First-principles data

[r2SCAN] monoclinic K₂S₂O₅ (P2₁/m): calculated band gap = 3.79 eV
[r2SCAN+rVV10] monoclinic Bi₃O₄Br (P2/c): calculated band gap = 2.85 eV
[HSE06] monoclinic K₃LuBr₆ (C2/c): calculated band gap = 5.50 eV
[HSE06] orthorhombic La₂NBr₃ (Ibam): calculated band gap = 4.06 eV
[HSE06] Rb2CoO3 (Cmme): calculated band gap = 3.07 eV
[DD-r2SCANH with spin-orbit coupling] NaBaSb (P-62m): calculated band gap = 1.52 eV
[HSE06] rhombohedral AgBiSe2 (R-3m): calculated band gap = 0.69 eV [expt.: AgBiSe2 (P-3m1): band gap 0.6 eV (at an unstated temperature)]
[HSE06] tetragonal SrCaPb (P4/nmm): calculated band gap = 0.93 eV